{"compound": "InGa3N4", "space_group": "Cm", "system": "+1.5% biaxial strain in the (100) plane", "method": "DFT-LDA", "volume [Å³ per atom]": 12.3}
{"compound": "diamond-cubic germanium", "method": "GFN1-xTB (tight binding)", "volume [Å³ per atom]": 24.4, "experiment": "volume 22.64 Å³/atom (298 K, diffraction)"}
{"compound": "NiRu", "space_group": "R-3m", "method": "PET-OMat-S (machine-learned potential)", "volume [Å³ per atom]": 12.5}
{"compound": "cubic strontium titanium trioxide", "system": "+2.25% uniaxial strain along [111]", "method": "optB88-vdW", "volume [Å³ per atom]": 12.3, "experiment": "unstrained SrTiO3 (Pm-3m): volume 11.85 Å³/atom (diffraction)"}
{"compound": "B2 TaRu", "space_group": "Pm-3m", "method": "optB88-vdW", "volume [Å³ per atom]": 15.9, "experiment": "volume 16.19 Å³/atom (diffraction)"}
{"compound": "ZrCo6Ge6", "space_group": "P6/mmm", "system": "-1.5% biaxial strain in the (0001) plane", "method": "DFT-LDA", "volume [Å³ per atom]": 12.3, "experiment": "unstrained ZrCo6Ge6 (P6/mmm): volume 13.32 Å³/atom (diffraction)"}
{"compound": "CaMg2Sb2", "space_group": "P-3m1", "system": "-1.5% biaxial strain in the (0001) plane", "method": "PET-OMAD-S+D3(BJ) (machine-learned potential)", "volume [Å³ per atom]": 25.8, "experiment": "unstrained CaMg2Sb2 (P-3m1): volume 28.51 Å³/atom (diffraction)"}
{"compound": "BiPO4", "space_group": "I41/amd", "method": "r2SCAN meta-GGA", "volume [Å³ per atom]": 13.1, "experiment": "BiPO4 (P21/m): volume 13.44 Å³/atom (diffraction)"}